Simulation summary

## cubic strontium copper titanate (space group Im-3)
r²SCAN results
enthalpy of formation: -2.57 eV atom⁻¹

## monoclinic Hf2ZrSe6 (space group C2/m)
r2SCAN+rVV10 shifted to the HSE06 gap results
static refractive index n(0): 3.09
ion-clamped dielectric constant: 9.57
refractive index at 589 nm: 4.28
Δn(λ → ∞): 0.582
birefringence value (Δn) at λ = 589 nm: 1.502
direct absorption edge (α = 1 μm⁻¹): 1.94 eV

## GdFeO3-type BiRhO3
r²SCAN results
electron DOS effective mass: 3.5 m₀
effective conduction band density of states (300 K): 1.6e+20 cm^-3
energy separation to the next conduction band: 0.00 eV
mh: 1.8 m₀
valence-band density-of-states effective mass: 4.6 m₀
VB effective density of states at 300 K: 2.5e+20 cm^-3

## orthorhombic Co2AlO4 (space group Imma)
r2SCAN+U shifted to the HSE06 gap results
direct absorption edge (α = 1 μm⁻¹): 3.49 eV
calculated onset–gap separation (E_onset − E_gap): 0.25 eV
direct absorption edge (α = 10 μm⁻¹): 3.65 eV
absorption coefficient at 589 nm from direct transitions: 0.00 per μm
limiting efficiency of a 0.5-micrometre-thick solar cell based on the direct absorption spectrum: 1.3 %

## monoclinic CsTlPu2Cl8 (space group P2/m)
r2SCAN+U results
enthalpy of formation: -2.17 eV atom⁻¹

## La3Al2Ge2 (space group C2/m)
r²SCAN results
shortest Al–Ge bond length: 2.48 Å
shortest La–Ge bond length: 3.13 Å

## tetragonal Zr2Pt2Ge (space group P4/mbm)
r²SCAN results
V/N: 18.8 Å³/atom

## rhombohedral Mg13Ir3 (space group R-3c)
r²SCAN results
V/N: 19.4 Å³/atom
experiment: volume 19.68 Å³/atom (diffraction)

## C14H12F2MnO6 (space group P21/c)
r2SCAN+rVV10 results
electron m* at 9° relative to the c axis: 2.3 m₀
electron mass parallel to the b-axis: 2.6 m₀
effective mass of conduction electrons along a direction inclined 9° to the reciprocal lattice vector a*: 4.0 m₀

## orthorhombic LaNiAl (space group Pnma)
r²SCAN results
bulk resistivity times mean free path along the axis where the product is largest: 71.2 ×10⁻¹⁶ Ω m²

## orthorhombic Ba7Sn3O2 (space group Cmmm)
r²SCAN results
Fermi-level DOS including spin-orbit effects: 0.22 per eV per atom

## triclinic C8H18N2O12Se2V2 (space group P-1)
r2SCAN+U+rVV10 results
relative change in magnetic moment per unit volumetric strain, (dM/M)/(dV/V): 0.10
inverse volume compressibility: 21.9 GPa

## Ca6GaSn2 (space group P-62m)
r²SCAN results
V/N: 31.3 Å³/atom

## orthorhombic sodium magnesium orthophosphate (space group Pnma)
r2SCAN shifted to the HSE06 gap results
direct absorption edge (α = 1 μm⁻¹): 8.02 eV
calculated onset–gap separation (E_onset − E_gap): 1.10 eV
direct absorption edge (α = 10 μm⁻¹): 8.53 eV
absorption coefficient at 589 nm from direct transitions: 0.00 per μm
limiting efficiency of a 0.5-micrometre-thick solar cell based on the direct absorption spectrum: 0.0 %

## Ca3Pd4Sb2 (space group C2/m)
r²SCAN results
Re(ε) at 633 nm: -3.4
imaginary part of the relative permittivity at 633 nm: 14

## NaSrFe2Cl8 (space group C2/m)
r2SCAN+U+rVV10 results
average atomic basin volume of sodium from Bader analysis: 9.1 Å3
average atomic basin volume of strontium from Bader analysis: 19.3 Å3
average atomic basin volume of iron from Bader analysis: 12.3 Å3
average atomic basin volume of chlorine from Bader analysis: 33.8 Å3

## orthorhombic BaYFeO4 (space group Pnma)
r2SCAN+U results
elastic stiffness C44: 59.8 GPa
elastic stiffness C55: 64.3 GPa
elastic stiffness C66: 60.5 GPa

## BiCuNpO6 (space group Cc)
r2SCAN+U results
average atomic basin volume of bismuth from Bader analysis: 17.9 Å3
average atomic basin volume of copper from Bader analysis: 9.4 Å3
average atomic basin volume of neptunium from Bader analysis: 13.2 Å3
average atomic basin volume of oxygen from Bader analysis: 14.1 Å3

## hexagonal CaRu6As4 (space group P-6m2)
r²SCAN results
Re(ε) at 633 nm: 1.2
imaginary part of the relative permittivity at 633 nm: 21

## Mn3GaN (space group Pm-3m)
r²SCAN results
G: 66.6 GPa
Young's modulus (Y): 165 GPa
transverse contraction ratio: 0.24
density ρ: 6.48 g/cm^3
inverse volume compressibility: 106 GPa
universal anisotropy: 0.21

## monoclinic Tl3Ca2UTe6 (space group C2/m)
r2SCAN+rVV10 results
me*: 3.70 m₀

## monoclinic Ag2GeSbTe4 (space group P2/m)
r2SCAN+rVV10 results
volume-specific absorption cross-section σ_abs/V of a small sphere in H₂O (400–700 nm): 6.5 μm²/μm³
volume-specific absorption cross-section σ_abs/V of a small sphere in H₂O (700–1350 nm): 3.1 μm²/μm³

## Ba2LaSbO6 (space group Fm-3m)
HSE results
calculated band gap: 5.83 eV

## monoclinic C22H14Br2F4N6O2Zn (space group C2)
r2SCAN+SOC results
bandgap (r2SCAN, SOC included): 2.50 eV

## monoclinic Cs2MgBr4 (space group P2_1/m)
r2SCAN+rVV10 results
b-axis hole effective mass: 0.54 m₀

## triclinic AgBiP2S6 (space group P-1)
r2SCAN+rVV10 results
calculated hydrostatic deformation potential of the lowest direct gap (dE/d ln V): -0.14 eV
inverse volume compressibility: 25.6 GPa

## tetragonal VFe2Ni (space group P4/mmm)
r²SCAN results
V-site Vzz: -0.05 ×10²¹ V/m²
V-site field-gradient asymmetry parameter: 0.00
abs(CQ) for V: 0.064 MHz
highest V NQR frequency: 0.014 MHz
Fe-site Vzz: 2.49 ×10²¹ V/m²
Fe-site field-gradient asymmetry parameter: 0.60

## hexagonal Mg2TiZn6 (space group P6/mmm)
r²SCAN results
reflectance at 450 nm: 67 %
reflectance at 550 nm: 65 %
reflectance at 633 nm: 66 %
reflectance at 650 nm: 67 %

## tetragonal Mg2Ir5B2As (space group P4/mbm)
r²SCAN results
abs(CQ) for B: 0.381 MHz
highest B NQR frequency: 0.209 MHz
As-site Vzz: 4.77 ×10²¹ V/m²
As-site field-gradient asymmetry parameter: 0.00
abs(CQ) for As: 35.9 MHz
highest As NQR frequency: 17.9 MHz

## orthorhombic NbNi4B2 (space group Cmmm)
r²SCAN results
volume-specific absorption cross-section σ_abs/V of a small sphere in H₂O (400–700 nm): 15 μm²/μm³
volume-specific absorption cross-section σ_abs/V of a small sphere in H₂O (700–1350 nm): 4.2 μm²/μm³

## triclinic C14H10BrNO2 (space group P-1)
r2SCAN+SOC results
valence-band spin-splitting energy: 0.00 meV
k-linear spin-splitting coefficient of the valence band: 0.00 eV Å
conduction-band spin splitting: 0.00 meV
conduction-band spin-splitting constant α: 0.00 eV Å

## monoclinic AsSeCl (space group P2_1/c)
HSE results
calculated band gap: 1.95 eV